We ran r²SCAN+D3(BJ) on C16H30Si2 (P-1) (at 2 GPa) (remark: doubtful: two programs disagree under rVV10) and found that its cell length b is 8.364 Å and its volume strain ε_V is -13.59 %. In experiments on C16H30Si2 (P-1), a = 6.363, b = 8.963, c = 9.157 Å (single crystal, 178 K, single-crystal X-ray diffraction, on the paper's own axes).
When SiTe (Cmc21) (-0.75% uniaxial strain along [001]) is calculated with r²SCAN+rVV10 (remark: doubtful: two programs disagree under rev-vdW-DF2), the cell length b is 14.74 Å.